Computed values

Within MACE-MPA-0 (machine-learned potential), MoCo5Al2 in R-3m (remark: without LO-TO splitting) is found to have a highest zone-center phonon of 304 cm⁻¹.
Within MACE-MPA-0 (machine-learned potential), PtGe3S4 in Pmmm (remark: without LO-TO splitting) is found to have a highest zone-center phonon of 254 cm⁻¹.
bunsenite (nickel(II) oxide) (ε_biax = +0.8% in the (001) plane) was studied in r2SCAN meta-GGA (remark: not the ground state; without LO-TO splitting), where its highest zone-center phonon equals 297 cm⁻¹. In the lab, NiO (Fm-3m) shows a highest zone-centre phonon of 399 cm⁻¹ (at room temperature, by infrared reflectivity, on a single crystal).
GeSnSTe in P2_1/m was studied in PET-OMAD-S (machine-learned potential) (remark: without LO-TO splitting), where its highest zone-center phonon equals 211 cm⁻¹.